First-principles data

Task: estimate the PET-MAD-S 1.6 (machine-learned potential) result for Cs2GeBr4 [I4/mmm, tetragonal].
Answer: volume 39.1 Å³ per atom

Task: estimate the HSE06 hybrid DFT result for SrHgAs [P-6m2, hexagonal].
Answer: density of states within about 0.2 eV of the Fermi level 0.585 states/eV per atom and mean Fermi velocity 5.466 10⁵ m/s

Q: What does EAM (force field) give for Co4CuAl5 [R-3m, rhombohedral] ((0001) biaxial strain, ε = +3%)?
A: The energy relative to the unstrained cell is 14.15 meV/atom and the mean in-plane stress, positive in tension is 4.939 GPa.

Q: What does HSE06 hybrid DFT give for ordered Sn0.25Si0.25Ge0.5 [Pmm2, orthorhombic]?
A: The volume is 24.9 Å³ per atom.

Q: What does MACE-MPA-0 (machine-learned potential) give for AgScInAl [Pmmm, orthorhombic] (+1.5% [010] uniaxial strain)?
A: The energy relative to the unstrained cell is 0.941 meV/atom and the uniaxial stress, positive in tension is 1.031 GPa.

Experimentally, Ar (Fm-3m) has an electron mass of 0.45 m_e (solid, from Wannier series of methyl iodide impurity, impurity absorption spectra).
Q: What does HSE06+D3 give for fcc Ar?
A: The mean electron mass is 0.61 electron masses.

Q: What does r2SCAN meta-GGA give for Sc3AgZn2 [P-3m1, trigonal]?
A: The theoretical band gap is 0.00 eV.

Task: estimate the LDA+U result for EuCu4P3 [P4/mmm, tetragonal].
Answer: density of states within about 0.2 eV of the Fermi level 0.255 states/eV per atom, spin polarisation near the Fermi level -3.77 % and largest spin moment on one atom 6.688 μB

Task: estimate the LAK result for CsNa2TaSe3O [Cm].
Answer: theoretical band gap 3.04 eV

Q: What does mTASK give for Cs4Ag2AsSb [Amm2]?
A: The theoretical smallest direct gap is 2.312 eV.

Task: estimate the GW (G0W0@r2SCAN) result for BeCdSnO4 [I-4, tetragonal].
Answer: theoretical smallest direct gap 3.576 eV

Task: estimate the r2SCAN meta-GGA result for Ca2AgGe2 [C2/m, monoclinic].
Answer: density 4.825 g/cm³, mean distance to the nearest neighbour 2.786 Å, lattice constant a 10.85 Å, lattice constant b 4.482 Å, lattice constant c 10.70 Å and β of the conventional cell 118.2 °

Experiment gives unstrained HfO2 (P21/c) a volume of 11.53 Å³/atom (diffraction).
Q: What does HSE06 hybrid DFT give for HfO2 [Pca21, orthorhombic] (-1.5% [001] uniaxial strain)?
A: The volume is 11.0 Å³ per atom.

Task: estimate the TASK result for Bi2SSe2 [C2/m, monoclinic] (remark: doubtful).
Answer: mean electron mass 0.19 electron masses

Task: estimate the DFT (PBEsol) result for ordered In0.5Al0.5Te [R-3m, rhombohedral].
Answer: bulk modulus 40 GPa

Q: What does HSE06 hybrid DFT give for Rb2TiWN4 [I-4, tetragonal]?
A: The theoretical smallest direct gap is 2.821 eV and the hole mass (harmonic mean over directions) is 0.661 m_e.